DFT results

Compound	Symmetry	Case	Functional	Remark	Result	measured
VIr2Rh	No. 123	under biaxial strain of -1% in the (110) plane	BEEF-vdW	-	volume 13.9 Å³ per atom	-
MgScPt	Cmcm	-3% biaxial strain in the (001) plane	DFT-PBEsol	without LO-TO splitting	top optical phonon 364 cm⁻¹	-
Hf3MoZr2C2N4	Amm2	-	PET-OMat-S (machine-learned potential)	-	energy of formation -1.31 eV per atom	-
Ge4STe3	No. 12	-	DFT-PBEsol	without LO-TO splitting	top optical phonon 169 cm⁻¹	-
B2Cl3I3	No. 6	4.5 GPa	PET-OMat-S+D3(BJ) (machine-learned potential)	-	lowest optical phonon at the zone centre (negative if imaginary) 45.12 cm⁻¹	-
GaAl3Sb4	No. 25	-	DD-RSH-CAM	-	theoretical band gap 1.37 eV	-
KTlS5	No. 8	at the lattice parameters of RbTlS5	DFT-r2SCAN	-	static permittivity 8.9	-
Pb4Cd2S3Se3	No. 12	-	DFT-r2SCAN	-	volume 26.0 Å³ per atom	-
GeBi2SeTe3	R3m	-	rVV10	without LO-TO splitting	top optical phonon 166 cm⁻¹	-
BN	No. 42	[001]–[100] shear strain: +4.5%	DFT-HSE06	-	theoretical band gap 4.67 eV	unstrained BN (hexagonal, P63/mmc): band gap = 5.97 eV (single crystal)
β-Ti3Au	Pm-3n	-	HISS+SOC	-	theoretical band gap 0.00 eV	band gap = 0 eV (A15, a metal, no gap)
Pd5InAs	No. 123	-	MS-PBEl	-	volume 16.0 Å³ per atom	-
Cd3Mg3S2Se4	No. 156	-	PET-OMat-S (machine-learned potential)	without LO-TO splitting	top optical phonon 312 cm⁻¹	-
LaCuSe2	No. 51	at the lattice parameters of LaCuS2	DFT-PBEsol	without LO-TO splitting	top optical phonon 304 cm⁻¹	-
SrYAl4	F-43m	-1% biaxial strain in the (110) plane	DFT-r2SCAN	-	volume 21.3 Å³ per atom	-
W2IrNi	Pmm2	+1.5% uniaxial strain along [100]	DFT-PBEsol	-	lowest optical phonon at the zone centre (negative if imaginary) 94.59 cm⁻¹	-
Rb2Ca2SbBi	P4mm	-3% uniaxial strain along [100]	DFT-r2SCAN	-	volume 41.3 Å³ per atom	-
PbCd4Se5	No. 82	-	PET-OMAD-S (machine-learned potential)	-	volume 30.0 Å³ per atom	-
AuPS2	Pm	+2% biaxial strain in the (100) plane	rev-vdW-DF2	-	theoretical band gap 0.34 eV	-
NiPdAg2O4	No. 10	under biaxial strain of +1% in the (001) plane	DFT-r2SCAN	-	volume 12.7 Å³ per atom	-
LiSi	No. 156	-	r2SCAN+D3(BJ)	-	volume 16.6 Å³ per atom	LiSi (I41/a): volume = 15.70 Å³/atom (293 K, diffraction)
Cu2Sb	No. 194	-	mBEEF	-	density of states within about 0.2 eV of the Fermi level 0.332 states/eV per atom	-
Al5As2Sb3	No. 44	-	DFT-PBEsol	-	bulk modulus 60 GPa	-
CH3Cl	No. 36	6 GPa	rVV10	-	lowest optical phonon at the zone centre (negative if imaginary) 127.5 cm⁻¹	-